Calculated properties

| compound | space group | functional | remark | result | experiment |
|---|---|---|---|---|---|
| In4P3N | P-43m | SevenNet-l3i5 (machine-learned potential) | - | hardness (Vickers, empirical estimate) 4.119 GPa; longitudinal sound velocity v_l (polycrystalline) 4.355 km s⁻¹; S-wave velocity of the polycrystalline material 2.313 km s⁻¹; θ_D from the mean sound velocity 270.4 K | - |
| ordered InSb0.75P0.25 | P-43m, #215 | MACE-MPA-0+D3(BJ) (machine-learned potential) | - | hardness (Vickers, empirical estimate) 2.627 GPa; longitudinal sound velocity v_l (polycrystalline) 3.606 km s⁻¹; S-wave velocity of the polycrystalline material 1.779 km s⁻¹; θ_D from the mean sound velocity 186.7 K | - |
| zinc-blende gallium antimonide | - | DFT-PBEsol | - | hardness (Vickers, empirical estimate) 4.658 GPa; longitudinal sound velocity v_l (polycrystalline) 4.049 km s⁻¹; S-wave velocity of the polycrystalline material 2.351 km s⁻¹; θ_D from the mean sound velocity 254.3 K | Vickers hardness = 3.9 GPa, longitudinal speed of sound = 4.26 km/s (298 K), transverse speed of sound = 2.52 km/s, Debye temperature = 265 K |
| zinc-blende Si0.5Sn0.5 | - | GFN1-xTB (tight binding) | - | hardness (Vickers, empirical estimate) 3.635 GPa; longitudinal sound velocity v_l (polycrystalline) 4.646 km s⁻¹; S-wave velocity of the polycrystalline material 2.329 km s⁻¹; θ_D from the mean sound velocity 257.8 K | - |
| ordered In0.75Ga0.25Sb | P-43m, #215 | r²SCAN+rVV10 | - | hardness (Vickers, empirical estimate) 3.576 GPa; longitudinal sound velocity v_l (polycrystalline) 3.724 km s⁻¹; S-wave velocity of the polycrystalline material 2.049 km s⁻¹; θ_D from the mean sound velocity 211.6 K | - |
| cubic indium nitride | - | DFT-PBEsol | - | hardness (Vickers, empirical estimate) 7.962 GPa; longitudinal sound velocity v_l (polycrystalline) 5.460 km s⁻¹; S-wave velocity of the polycrystalline material 2.764 km s⁻¹; θ_D from the mean sound velocity 370.0 K | InN (P63mc): Vickers hardness = 11.2 GPa, Debye temperature = 660 K (298 K) |
| zinc-blende gallium arsenide | F-43m, #216 | GFN1-xTB (tight binding) | - | hardness (Vickers, empirical estimate) 4.505 GPa; longitudinal sound velocity v_l (polycrystalline) 4.374 km s⁻¹; S-wave velocity of the polycrystalline material 2.445 km s⁻¹; θ_D from the mean sound velocity 280.7 K | Knoop hardness = 7.5 GPa, longitudinal speed of sound = 5.24 km/s, transverse speed of sound = 3.35 km/s (single crystal, 300 K, piezoelectrically active shear mode), Debye temperature = 355 K (zincblende) |
| In3BP4 | P-43m, #215 | GFN1-xTB (tight binding) | - | hardness (Vickers, empirical estimate) 3.924 GPa; longitudinal sound velocity v_l (polycrystalline) 5.061 km s⁻¹; S-wave velocity of the polycrystalline material 2.418 km s⁻¹; θ_D from the mean sound velocity 287.3 K | - |
| ordered Ga0.25In0.75N | P-43m, #215 | SevenNet-l3i5 (machine-learned potential) | - | hardness (Vickers, empirical estimate) 8.502 GPa; longitudinal sound velocity v_l (polycrystalline) 5.704 km s⁻¹; S-wave velocity of the polycrystalline material 2.935 km s⁻¹; θ_D from the mean sound velocity 397.4 K | - |
| In4SbAs3 | P-43m | DFT-PBE | doubtful | hardness (Vickers, empirical estimate) 2.671 GPa; longitudinal sound velocity v_l (polycrystalline) 3.596 km s⁻¹; S-wave velocity of the polycrystalline material 1.827 km s⁻¹; θ_D from the mean sound velocity 192.9 K | - |
| luzonite-type In0.75Ga0.25As | P-43m, #215 | DFT (LDA) | - | hardness (Vickers, empirical estimate) 4.547 GPa; longitudinal sound velocity v_l (polycrystalline) 4.258 km s⁻¹; S-wave velocity of the polycrystalline material 2.309 km s⁻¹; θ_D from the mean sound velocity 258.2 K | - |
| zinc-blende gallium nitride | - | PET-MAD-S 1.6 (machine-learned potential) | - | hardness (Vickers, empirical estimate) 16.64 GPa; longitudinal sound velocity v_l (polycrystalline) 7.418 km s⁻¹; S-wave velocity of the polycrystalline material 4.246 km s⁻¹; θ_D from the mean sound velocity 624.6 K | Knoop hardness = 1830 kgf/mm² (zincblende); GaN (P63mc): transverse speed of sound = 4.44 km/s (from the single-crystal elastic constants), Debye temperature = 600 K (298 K); GaN (wurtzite, P63mc): longitudinal speed of sound = 8 km/s |
| ordered Ga0.5Al0.5P | P3m1, #156 | DFT-PBE | - | hardness (Vickers, empirical estimate) 7.225 GPa; S-wave velocity of the polycrystalline material 3.894 km s⁻¹; θ_D from the mean sound velocity 467.4 K | - |
| diamond cubic tin | - | PET-OMAD-S (machine-learned potential) | - | hardness (Vickers, empirical estimate) 2.787 GPa; longitudinal sound velocity v_l (polycrystalline) 3.423 km s⁻¹; S-wave velocity of the polycrystalline material 1.805 km s⁻¹; θ_D from the mean sound velocity 184.0 K | Debye temperature = 210 K (gray, calorimetric, low-temperature limit); Sn (I41/amd): Knoop hardness = 7.2 kgf/mm² (polycrystal, 25 g load), transverse speed of sound = 1.67 km/s (293 K, isotropic solid); Sn (phase not stated): longitudinal speed of sound = 3.32 km/s (bulk (plate) velocity) |
| carbon (C) | Fd-3m, #227 | SevenNet-0 (machine-learned potential) | - | hardness (Vickers, empirical estimate) 41.42 GPa; longitudinal sound velocity v_l (polycrystalline) 14.71 km s⁻¹; S-wave velocity of the polycrystalline material 8.849 km s⁻¹; θ_D from the mean sound velocity 1632 K | Knoop hardness = 7000 kgf/mm², or 68.65 GPa (diamond, 298 K), longitudinal speed of sound = 18.2 km/s (diamond, 298 K), transverse speed of sound = 12300 m/s (diamond), Debye temperature = 1850 K (diamond, CVD diamond) |
| zinc-blende AlP | F-43m | PET-MAD-S 1.6 (machine-learned potential) | - | hardness (Vickers, empirical estimate) 7.212 GPa; longitudinal sound velocity v_l (polycrystalline) 7.821 km s⁻¹; S-wave velocity of the polycrystalline material 4.514 km s⁻¹; θ_D from the mean sound velocity 544.9 K | Vickers hardness = 9.4 GPa (zincblende), Debye temperature = 687 K (300 K) |